Calculated properties

Formula & Space group & System & Method & Remark & top zone-centre optical mode [cm^-1] & experiment \\
\hline
cubic LaAlO₃ & Pm3̄m, #221 & uniaxial [110] strain of +1% & DFT (PBE) & without LO-TO splitting & 647 & - \\
Zn2Al2O5 & P63/mmc & - & SevenNet-0 (machine-learned potential) & without LO-TO splitting & 692 & - \\
ordered Zr₀.₅Ti₀.₅O₂ & P4̄m2, #115 & P = 2.5 GPa & rigid-ion Morse (force field) & without LO-TO splitting & 936 & Zr0.5Ti0.5O2 (zirconium titanate, Zr/Ti disordered, Pbcn) at ambient pressure: highest zone-centre phonon 790 cm⁻¹ (powder, Raman spectroscopy) \\
titanium tin sulfide (TiSnS₄) & P3̄m1, #164 & +2.4% (0001) biaxial strain & DFT (LDA) & without LO-TO splitting & 359 & - \\
lead hafnium niobium oxide (Pb₂HfNbO₆) & Pmm2, #25 & - & DFT (PBEsol) & without LO-TO splitting & 657 & - \\
Y-Zn compound YZn & Pm3̄m, #221 & cell parameters taken from YCu & DFT (PBEsol) & without LO-TO splitting & 171 & - \\
beta-MoSi₂ & P6₂22, #180 & +1% (0001) biaxial strain & DFT (PBE) & without LO-TO splitting & 406 & unstrained MoSi2 (I4/mmm): highest zone-centre phonon 440 cm⁻¹ (Raman scattering) \\
SiGe & Pmma & -3% biaxial strain in the (100) plane & Tersoff (force field) & without LO-TO splitting & 531 & Si0.5Ge0.5 (diamond-type random alloy, Fd-3m): highest zone-centre phonon 490 cm⁻¹ (film, 300 K, Raman scattering) \\
ZnSiN₂ & R3m, #160 & - & DFT (LDA) & without LO-TO splitting & 1019 & - \\
strontium mercury hydride (Sr₂HgH₆) & I4/mmm, #139 & - & PET-OMAD-S (machine-learned potential) & without LO-TO splitting & 1371 & - \\
molybdenum selenide (MoSe₂) & - & freestanding sheet, biaxially strained in plane by -1% & GFN1-xTB (tight binding) & without LO-TO splitting & 306 & - \\
K2IrF6 & P-3m1 & - & DFT (PBEsol) & without LO-TO splitting & 599 & - \\